Calculated properties

formula, space group, system, observed, functional, remark, result
LuLaCdSiO₆, R3, on the lattice of MgLaLuSiO6, -, DFT (r2SCAN), -, mean nearest-neighbour (NN) spacing 1.879 Å; average distance from the Cd site to its 6 nearest neighbors 2.154 Å
ZrTaCN, P6₃mc, -, -, hybrid DFT (HSE06), without LO-TO splitting, highest Γ-point phonon frequency 685 cm⁻¹
Cs₂SCl₆, Fm3̄m, -, -, DFT (PBEsol), -, electron band mass 0.63 m_0
Pb₂Mg₂SSe₃, P3m1, -, -, PET-OMat-S+D3(BJ) (machine-learned potential), -, formation energy per atom -0.79 eV per atom
HgMg4Se4Te, Imm2, -, -, DFT (r2SCAN), -, frequency of the lowest Γ-point optical mode (negative values denote imaginary frequencies) 27.18 cm⁻¹
SnSe₂, I4/mmm, -, SnSe2 (P-3m1): volume = 25.74 Å³/atom (diffraction), rVV10, -, cell volume per atom 26.1 A^3/atom
ZnMgSe₂, P4̄m2, +0.75% biaxial strain in the (001) plane, -, mBEEF, -, energy difference ΔE with respect to the unstrained lattice 0.986 meV per atom; avg. in-plane stress (+ = tension) 0.602 GPa
Sc2AlN3, P-3m1, +2.4% biaxial strain in the (0001) plane, -, DFT (PBEsol), -, cell volume per atom 10.6 A^3/atom
lithium niobate-type ZnGeO₃, -, -, -, DFT (r2SCAN), -, calculated E_g 2.45 eV
Sc₃Ga₅N₈, P3m1, -, -, DFT (PBEsol), -, frequency of the lowest Γ-point optical mode (negative values denote imaginary frequencies) 41.62 cm⁻¹; ε_∞ (isotropic average) 6.422; directionally averaged long-wavelength refractive index 2.534; double refraction (n_e − n_o) -0.013
IrB, Pnma, -, -, BEEF-vdW, doubtful, cell volume per atom 11.5 A^3/atom
HgPd₇, Fm3̄m, -, -, GFN1-xTB (tight binding), -, frequency of the lowest Γ-point optical mode (negative values denote imaginary frequencies) 54.88 cm⁻¹